Simulation summary

| Formula | Space group | System | Method | Remark | Result | experimental value |
|---|---|---|---|---|---|---|
| AgCuAs2S2(100) surface | Pmn21, orthorhombic | 7.8 Å film | DFT (PBE) | - | CBM depth below vacuum 5.04 eV | - |
| NaSbTe2 | R-3m | neutral Te vacancy, 28-atom cell, from the pure elements | LAK | doubtful: it includes the strain energy of another functional's geometry | defect formation enthalpy ΔH<sub>f</sub> 1.57 eV | - |
| CsICl<sub>2</sub> (cesium dichloroiodide) | R-3m | (10-10) facet, 5.4 Å thick | HSE06@PBE | - | ionization energy 6.58 eV | - |
| hexagonal cesium magnesium chloride | - | (11-20) facet, 14.9 Å thick | DFT (PBE) | - | theoretical band gap 4.70 eV | bulk CsMgCl3 (P63/mmc): band gap = 8.5 eV |
| BiSbSe<sub>3</sub> | R3m | 2D sheet, 2 monolayers | r2SCAN meta-GGA | doubtful | CBM depth below vacuum 4.88 eV | - |
| MgGa2GeN4 | I-4 | neutral Mg vacancy, 32-atom cell | HSE06@PBE | - | theoretical maximum gap around the Fermi energy 0.948 eV; theoretical electronic gap between occupied and empty levels 0.887 eV; net magnetic moment of the simulation cell (spin only) 2 μ_B; largest local magnetic moment (spin contribution) 0.178 μ_B | - |
| thortveitite-type magnesium pyroarsenate | - | (110) facet, 10.3 Å thick | DFT (PBE) | doubtful: the cells may differ in a second way, such as a distortion that only some of them made, so their differences needn't come from the stated change | ionization energy 7.64 eV | - |
| ordered YNi<sub>4</sub>Ga<sub>0.5</sub>Al<sub>0.5</sub> | Cmmm | neutral aluminum-on-yttrium antisite, 36-atom simulation cell | DFT (PBEsol) | - | DOS near E<sub>F</sub> (about ±0.4 eV) 0.691 states/eV per atom | - |
| CdCl<sub>2</sub> (cadmium chloride) | - | selenium replacing chlorine in a sheet, 1 out of 24 | DFT (PBEsol) | - | energy of substitution 2.68 eV | - |
| orthorhombic magnesium silicon nitride | Pna2<sub>1</sub> | (100) facet, 5.3 Å thick | DFT (PBE) | - | ionization energy 4.82 eV | - |
| CuInP<sub>2</sub>Se<sub>6</sub> (CIPSe) | P-31c | 2D sheet, 2 monolayers | PBEsol+D3(BJ) | - | ionization energy 5.68 eV | - |
| CoNi<sub>3</sub>Si<sub>8</sub> | Pmmm | - | SCAN | - | DOS near E<sub>F</sub> (about ±0.4 eV) 0.182 states/eV per atom | - |
| ordered TiSnS<sub>3.5</sub>Te<sub>0.5</sub> | Pm | neutral sulfur vacancy (site 7 of 7), 24-atom simulation cell | DFT-LDA | doubtful | DOS near E<sub>F</sub> (about ±0.4 eV) 0.207 states/eV per atom | - |
| A15 Nb3Ga | Pm-3n | neutral Ga vacancy, 32-atom cell | r2SCAN+SOC | - | DOS near E<sub>F</sub> (about ±0.4 eV) 1.182 states/eV per atom | - |
| La<sub>2</sub>CdSnO<sub>6</sub> | P2<sub>1</sub>/c | (001) facet, 6.0 Å thick | PBE0@PBE | - | theoretical lowest direct band-gap energy E<sub>dir</sub> 4.245 eV | - |
| Zn<sub>2</sub>SiO<sub>4</sub> (zinc silicate) | Pbam | (010) facet, 4.7 Å thick | DFT-LDA | doubtful: it includes the strain energy of another functional's geometry | surface energy γ 1.63 J/m^2 | - |
| ordered InP<sub>0.6</sub>As<sub>0.4</sub> | Cm | silicon replacing arsenic (site 1 of 2), dopant: Si, 25% | r2SCAN+rVV10 | - | theoretical maximum gap around the Fermi energy 0.465 eV; theoretical electronic gap between occupied and empty levels 0.000 eV | InP0.6As0.4 (alloy, F-43m): band gap = 0.93 eV (film, 4 K, photoluminescence) |
| Hf<sub>5</sub>TiN<sub>6</sub> | P4/mmm | - | PET-MAD-S 1.6 (machine-learned potential) | - | elastic stiffness c44 93.18 GPa; Voigt-Reuss-Hill Poisson ratio ν<sub>VRH</sub> 0.259 | - |
| LiMnAs | P4/nmm | (100) surface, 9.6 Å film | DFT (PBEsol) | not the ground state | net spin moment 0.73 Bohr magnetons per atom | - |
| GeSnPCl | R3m | (11-20) surface, 5.9 Å film | DFT (PBEsol) | - | ionization energy 4.84 eV | - |
| TlIn | R-3m | (10-10) facet, 5.0 Å thick | DFT (PBE) | - | average nearest-neighbour interatomic distance 3.287 Å; slab thickness between the outermost nuclei 3.419 Å; closest atom–atom distance 3.254 Å | - |
| Hf<sub>2</sub>Si (dihafnium silicide) | - | (101)-cut slab, roughly 10 Å in thickness, outermost Si sites occupied by Ge | PW91+SOC | - | DOS near E<sub>F</sub> (about ±0.2 eV) 0.643 states/eV per atom | - |
| 2H-tin disulfide | - | 2D sheet, 2 monolayers | DFT-LDA | - | ionization energy 6.83 eV | SnS2 (P-3m1): ionisation energy = 6.44 eV (single crystal, 300 K, slight surface contamination, possible band bending, XPS) |
| ZnTiO<sub>3</sub> (zinc metatitanate) | C2/m | - | rigid-ion Morse (force field) | - | B<sub>0</sub> 150 GPa | - |